We ran DFT (r2SCAN) on neutral interstitial Rb in rubidium hydrogen sulfide in No. 160 (36 atoms per supercell) and found that its max. atomic spin moment ms is 0.099 μB.

When VCa6O8 in No. 139 is calculated with hybrid DFT (HSE06), the max. atomic spin moment ms is 0.975 μB.

When the (11-20) face of calcium ruthenium trioxide in No. 167 (d_slab = 8.2 Å) is calculated with HSE12, the max. atomic spin moment ms is 1.287 μB.

We ran LDA (VWN) on a nanosheet of plutonium tribromide in No. 63 (1L) and found that its max. atomic spin moment ms is 4.920 μB.

We ran r²SCAN-L on RuRbCl6 in No. 166 and found that its max. atomic spin moment ms is 1.897 μB.

We ran r²SCAN+rVV10 on CoPd in P3m1 and found that its max. atomic spin moment ms is 2.179 μB. As measured, Co0.5Pd0.5 (alloy, Fm-3m) has an ordered moment of 1.97 μB (for Co, magnetic diffuse neutron scattering).

When RbMoCl6 in R-3m is calculated with hybrid DFT (HSE06), the max. atomic spin moment ms is 0.871 μB.

We ran DFT (r2SCAN) on Ga substituting for Au in AuSrBa4 in No. 11 (1/4 substitution) and found that its max. atomic spin moment ms is 0.127 μB.

We ran r²SCAN+rVV10 on the (11-20) face of IrMnLiO6 in No. 149 (d_slab = 7.5 Å) (remark: doubtful) and found that its max. atomic spin moment ms is 2.541 μB.

When RuLaSbO6 in No. 149 is calculated with vdW-DF2, the max. atomic spin moment ms is 1.449 μB.

When the (001) surface of PaCl4 in I41/amd (11.2 Å film) is calculated with DFT-PBEsol, the max. atomic spin moment ms is 0.976 μB.

We ran N12-SX on a nanosheet of InRuI6 in No. 5 (1L) and found that its max. atomic spin moment ms is 0.836 μB.

We ran DFT-PBEsol on nickel metavanadate in No. 38 and found that its max. atomic spin moment ms is 1.493 μB.

When the (0 0 1) face of FeCa3N3 in No. 63 (d_slab = 9.9 Å) is calculated with MS1, the max. atomic spin moment ms is 2.207 μB.

We ran DD-RSH-CAM on Mo substituting for Ta in TaMg2N3 in No. 12 (1/6 substitution) (remark: doubtful: differences from other cells or methods may come from unequal k-meshes, smearings or other settings) and found that its max. atomic spin moment ms is 0.576 μB.

When a nanosheet of MoFeO4Cl in No. 129 (1L) is calculated with hybrid DFT (HSE06) (remark: not the ground state), the max. atomic spin moment ms is 4.135 μB.